When Ti2AlC MAX phase [P63/mmc, #194] (pressure: 15 GPa) is calculated with SevenNet-0 (machine-learned potential), the volume is 12.7 Å³/atom. We ran GGA-PBEsol on hexagonal close-packed Mg ((10-10) in-plane biaxial strain of +4.5%) and found that its volume is 23.7 Å³/atom. In experiments on unstrained Mg (P63/mmc), the volume is 23.79 Å³/atom (diffraction). We ran LDA on cubic SrF2 [Fm-3m, #225] (pressure: 12 GPa) and found that its volume is 13.6 Å³/atom. As measured, SrF2 (Fm-3m) at ambient pressure has a volume of 15.54 Å³/atom (diffraction). When face-centered cubic Ti is calculated with EAM (force field), the volume is 17.9 Å³/atom. In experiments on Ti (P63/mmc), the volume is 17.64 Å³/atom (diffraction). When half-Heusler TiNiSn [F-43m] (at 5 GPa) is calculated with r²SCAN, the volume is 16.6 Å³/atom. Measurements on TiNiSn (F-43m) at ambient pressure find a volume of 17.44 Å³/atom (diffraction). We ran GGA-PBE on diamond (C) and found that its volume is 5.7 Å³/atom. Experimentally, it has a volume of 5.67 Å³/atom (313 K, diffraction). When CuPt-ordered InAlP2 [R3m, #160] is calculated with GGA-PBEsol, the volume is 22.8 Å³/atom. When L10 NiCu [P4/mmm, #123] is calculated with MACE-MPA-0 (machine-learned potential), the volume is 11.5 Å³/atom. When MgO [Fm-3m, #225] (pressure: 4.5 GPa) is calculated with r2SCAN+D4, the volume is 8.9 Å³/atom. In the lab, MgO (Fm-3m) at ambient pressure shows a volume of 9.35 Å³/atom (300 K, diffraction). When KLiI2 [P4/mmm] is calculated with GGA-PBEsol, the volume is 35.8 Å³/atom. We ran LDA on zinc-blende ZnS and found that its volume is 18.5 Å³/atom. In experiments on it, the volume is 19.09 Å³/atom (diffraction). When L12 Ag3In (pressure: 5 GPa) is calculated with LDA, the volume is 16.4 Å³/atom. In experiments on Ag3In (Pm-3m) at ambient pressure, the volume is 17.79 Å³/atom (diffraction). We ran vdW-DF on CsCl-type CaTl and found that its volume is 31.3 Å³/atom. In the lab, it shows a volume of 28.47 Å³/atom (diffraction). We ran GGA-PBEsol on SnSiO4 [I-4] and found that its volume is 17.9 Å³/atom. When Cu3Al2RhO6 [C2/m, #12] is calculated with GGA-PBEsol, the volume is 10.4 Å³/atom. When Hg4Te3S [P-43m, #215] is calculated with PET-OMAD-S (machine-learned potential), the volume is 32.2 Å³/atom.